Calculated properties

1. HfTiGe2 [R-3m, #166]: PBE average DOS within approximately ±0.2 eV of the Fermi level 0.284 states/eV per atom, average Fermi velocity 3.937 10⁵ m/s, ħω_p (directional average) 2.347 eV, in-plane Drude plasma frequency 2.233 eV, ħω_p,c 2.559 eV, directionally averaged resistivity–mean free path product 37.77 10⁻¹⁶ Ω m²
2. NiAs-type nickel(II) telluride, +1% biaxial strain in (0001), no Poisson relaxation: PBEsol calculated band gap 0.0 eV
3. KNbS3 [R3m, #160]: r2SCAN average volume per atom 24 Å^3/atom
4. CdHgPCl [Pmm2, #25], under biaxial strain of -2.4% in the (010) plane: PBE+D3(BJ) (remark: doubtful) orientationally averaged effective hole mass (harmonic average) 0.462 m0
5. HfTaFe4 [P63mc, #186], under biaxial strain of +1.5% in the (0001) plane: PBE (remark: doubtful) strain-induced change in total energy 4.991 meV atom⁻¹
6. WSiC2 [Cm]: PET-OMAD-S (machine-learned potential) heat of formation 0.3 eV atom⁻¹
7. WVS2Te2 [P-6m2, #187]: PBE+D3(BJ) average volume per atom 20 Å^3/atom
8. Ba2ZrSnO6 [P4/mmm]: PBE wavenumber of the lowest-lying optical phonon at the Brillouin zone centre (negative if imaginary) 82.47 cm^-1
9. Ga2PSb [R-3m, #166]: PET-OMat-S (machine-learned potential) heat of formation 0.0 eV atom⁻¹
10. RbSnBr3 (rubidium tin bromide) [Pm-3m, #221], under biaxial strain of -1% in the (111) plane: PBE (remark: without LO-TO splitting) ω_max(Γ) 40 cm^-1
11. CsLuCl4 [R-3m, #166]: HSE06@PBE calculated direct band gap 6.532 eV
12. CaZn5 [P6/mmm, #191]: LDA average volume per atom 16 Å^3/atom
13. AlGaCO [R3m, #160], 5 GPa: PBEsol (remark: without LO-TO splitting) ω_max(Γ) 719 cm^-1
14. WPtS4 [P2/m, #10]: rVV10 average volume per atom 20 Å^3/atom
15. Hf5C2N3 [R-3m, #166]: LAK heat of formation -1.6 eV atom⁻¹
16. HfWO5 [Pm]: PET-OMat-S (machine-learned potential) wavenumber of the lowest-lying optical phonon at the Brillouin zone centre (negative if imaginary) 28.95 cm^-1
17. Zr2CN [C2/c, #15]: PBE average volume per atom 13 Å^3/atom
18. Au4CuAl5 [P-6m2]: PBEsol average volume per atom 16 Å^3/atom
19. WHfTe4, sheet: revPBE (remark: doubtful) work function 5.0 eV
20. Ge2ZrHfO6 [Pmm2, #25]: SevenNet-0 (machine-learned potential) average volume per atom 14 Å^3/atom
21. HfZr3O8 [P-4m2, #115], under biaxial strain of +1.5% in the (001) plane: PBE calculated direct band gap 3.941 eV
22. AuIn3 [Pm-3n, #223]: PBEsol wavenumber of the lowest-lying optical phonon at the Brillouin zone centre (negative if imaginary) -33.60 cm^-1
23. BAs (boron arsenide) [P63/mmc, #194], under biaxial strain of -1% in the (0001) plane: rev-vdW-DF2 average volume per atom 18 Å^3/atom [observed: unstrained BAs (F-43m): volume = 13.63 Å³/atom (diffraction)]
24. rocksalt indium(III) nitride [Fm-3m, #225]: PBE bulk elastic modulus 161 GPa [observed: bulk modulus = 170 GPa]